Crystal  System  Theory  Mean atomic volume [Å³ per atom]  lab value
hexagonal close-packed ruthenium metal  +2.25% isotropic strain within the (0001) plane  PBEsol  13.7  unstrained Ru (P63/mmc): volume 13.55 Å³/atom (diffraction)